{"compound": "Cs2HgSiTe4", "space_group": "C2", "method": "r2SCAN+rVV10", "shear modulus [GPa]": 6, "Young's modulus [GPa]": 16}
{"compound": "O3 Sn1 Zr1(0001) slab", "space_group": "R-3, rhombohedral", "method": "r2SCAN", "surface energy [J/m²]": 0.0}
{"compound": "B4 O12 Ti3", "space_group": "R-3, rhombohedral", "method": "r2SCAN+rVV10", "magnetic moment [μB per atom]": 0.0}
{"compound": "Ge1 O6 Se2", "space_group": "Pa-3, cubic", "measured": "Ge1 O6 Se2 (P21/c): band gap 5.27 eV (powder, optical diffuse reflectance)", "method": "HSE06", "theoretical band gap [eV]": 5.2}